{"compound": "SrBiO2Cl", "space_group": "Cmcm", "method": "hybrid DFT (HSE06)", "theoretical band gap [eV]": 4.51, "lab value": "band gap = 3.5 eV (powder)"}
{"compound": "HfOF2", "space_group": "P4/mmm", "method": "hybrid DFT (HSE06)", "theoretical band gap [eV]": 5.60}